LaAuSb2 (P4/nmm) / BEEF-vdW / longitudinal speed of sound: 3.25 km/s / transverse speed of sound: 1.70 km/s / Debye temperature: 187 K
body-centered cubic elemental lithium / SCAN / longitudinal speed of sound: 5.83 km/s / transverse speed of sound: 2.73 km/s / Debye temperature: 280 K [experiment: longitudinal speed of sound 6030 m/s (bcc, 293 K), transverse speed of sound 2.3 km/s (polycrystal, 295 K, ultrasonic pulse-echo), Debye temperature 344 K (calorimetric, limit T to 0 K)]
AuIn2 (Fm-3m) / MS2 / longitudinal speed of sound: 3.26 km/s / transverse speed of sound: 1.55 km/s / Debye temperature: 182 K [experiment: Debye temperature 187 K (CaF2 type, calorimetric, extrapolated to 0 K)]
NaAlGe (P4/nmm) / r²SCAN / longitudinal speed of sound: 4.91 km/s / transverse speed of sound: 2.88 km/s / Debye temperature: 342 K